DFT results

When a P substitutional on S (site 3 of 4) in trigonal HfSnS4 in P3m1 (2.78% P doping) is calculated with PBE+D3(BJ) (remark: doubtful: the moment doesn't fit the electron count, so bands are partly filled on this k-mesh), the net spin moment of the cell is 0.770 μB and the largest spin moment on one atom is 0.196 μB.

When trigonal CoNiAs2 (11-20) in P-3m1 (9.0 Å thick film) is calculated with PBEsol, the density of states within about 0.2 eV of the Fermi level is 0.616 states/eV per atom.

When a Sn substitutional on Si in hexagonal SiO2 in P6322 (1 of 12 replaced) is calculated with PBE+D3, the substitution energy is 4.68 eV.

We ran PBE+D3(BJ) on a freestanding sheet of rhombohedral Sb2SeTe2 in R3m (2-layer slab) and found that its cleavage energy is 0.51 J/m2.

When orthorhombic Ta2NbGe6 in C222 is calculated with PBEsol, the density of states within about 0.2 eV of the Fermi level is 0.388 states/eV per atom.

We ran PBE on a neutral F interstitial in alpha-LiAlO2 in R-3m (under -0.75% of biaxial strain in the (0001) plane ({111} on the underlying cubic axes), 28-atom cell) and found that its net spin moment of the cell is 1 μB and its largest spin moment on one atom is 0.319 μB.

When orthorhombic Al5PAs4 (100) in Imm2 (6.0 Å thick film) is calculated with HSE06@PBE, the calculated band gap is 0.93 eV.

We ran PBEsol on rutile HfO2 (001) (9.6 Å thick film) and found that its ionization energy is 6.02 eV.

When Pb2SSe in R-3m is calculated with LAK, the calculated band gap is 0.93 eV. In experiments on PbS0.5Se0.5 (alloy, Fm-3m), the band gap is 0.33 eV (300 K).

When a neutral Si vacancy (next to 1 Ir, 3 Ru and 6 Si) in RuIr2Si6 in P-3m1 (36-atom cell) is calculated with LAK, the density of states within about 0.4 eV of the Fermi level is 0.388 states/eV per atom.

We ran PET-OMat-S+D3(BJ) (machine-learned potential) on a sheet of InTe in R3m (2 layers) and found that its cleavage energy is 0.32 J/m2.

When the (11-20) surface of RuCo in R-3m (7.7 Å film) is calculated with PBEsol (remark: not the ground state), the work function is 4.53 eV.

We ran PBEsol on rhombohedral In5As4Sb (11-20) in R3m (8.7 Å thick film) and found that its calculated band gap is 0.79 eV.

When a Zn substitutional on Pt in cubic MnPtSb in F-43m (12.5% Zn doping) is calculated with PBEsol (remark: doubtful: the average over energy may be far from the value at the Fermi level itself, and can even change the other way), the density of states within about 0.4 eV of the Fermi level is 0.281 states/eV per atom and the spin polarisation near the Fermi level is 55.11 %.

We ran PBE+D3(BJ) on a freestanding sheet of orthorhombic WTe2 (1L nanosheet) and found that its mean distance to the nearest neighbour is 2.748 Å, its height between the outermost atoms is 4.195 Å, its lattice constant a is 3.453 Å and its lattice constant b is 6.265 Å.

We ran r2SCAN on monoclinic Bi4Se4I3Br in Pm and found that its volume is 34.3 Å³/atom.

When a Ti substitutional on Sc in NiAs-type ScTe (doped at 1 in 18, biaxially strained by +1% in the (0001) plane) is calculated with HSE06, the net spin moment of the cell is 2.131 μB and the largest spin moment on one atom is 1.572 μB.

We ran PBEsol on C54 TiSi2 (100) in Fddd (6.0 Å thick film) and found that its work function is 4.05 eV. When TiSi2 (Fddd) is measured, the work function is 3.95 eV.

When monoclinic SrCu2N2 (110) in P2/m (12.5 Å thick film) is calculated with r2SCAN, the density of states within about 0.2 eV of the Fermi level is 0.672 states/eV per atom.

When Al3GaTe2Se2 in P3m1 is calculated with LDA, the hole mass (harmonic mean over directions) is 0.267 m_e and the energy of mixing from Ga2TeSe and Al2TeSe in the P-6m2 structure is -16.93 meV/atom.

We ran SevenNet-l3i5 (machine-learned potential) on trigonal NiSi2 (0001) in P-3m1 (15.9 Å thick film) and found that its surface energy is 1.16 J/m2.

When cubic Na2NiF6 in Fm-3m is calculated with PBE+U, the volume is 12.5 Å³/atom.

When rhombohedral Li3Al2 (0001) in R-3m (4.7 Å thick film) is calculated with LDA, the work function is 2.34 eV.

We ran LDA on the (110) surface of Cu in Fm-3m (5.0 Å film) (remark: doubtful: it includes the strain energy of another functional's geometry) and found that its surface energy is 2.36 J/m2. Experimentally, Cu (Fm-3m) has a mean surface energy of 1.72 J/m² (solid at melting point).

When monoclinic Ge2SeTe in P21/m is calculated with rev-vdW-DF2, the formation energy is -0.15 eV/atom.

We ran PBE on lonsdaleite Si (0001) (6.4-Å-thick slab passivated with hydrogen) and found that its ionization energy is 4.78 eV.

When a neutral Ge-site vacancy (6-fold site) in C49 HfGe2 (germanium-rich, 30 atoms/cell) is calculated with PBEsol, the formation energy is 1.03 eV.

When the (11-20) surface of GeSi3 in P3m1 (5.8 Å film, hydrogen-capped) is calculated with PBE, the ionization energy is 5.08 eV.

When a freestanding sheet of rhombohedral Ga2TeSe in R3m (3-layer slab) is calculated with PBE+D3(BJ), the calculated smallest direct gap is 0.675 eV. Experiment gives GaTe0.5Se0.5 (alloy, monoclinic, C2/m) a band gap of 1.8 eV (nanostructure, photoluminescence).

We ran PBE on ZnCd3Te2Se2 in Fmm2 and found that its volume is 31.2 Å³/atom.

When a (100) film of FeCoNi (about 12 Å thick ({0001} on the underlying hexagonal axes)) is calculated with PBE, the net magnetic moment is 1.45 μB/atom.

We ran PBE on monoclinic AuSbO4 in C2/c and found that its mean distance from Sb to its 4 nearest neighbours is 2.005 Å.